1. Ni12Fe11TiO32 in R3m: derived from a Pourbaix diagram (r2SCAN+U, with tabulated energies of ions and oxides) maximum Pourbaix decomposition energy per Ni atom at pH 14 from 0.6 to 1.5 V 0.23 eV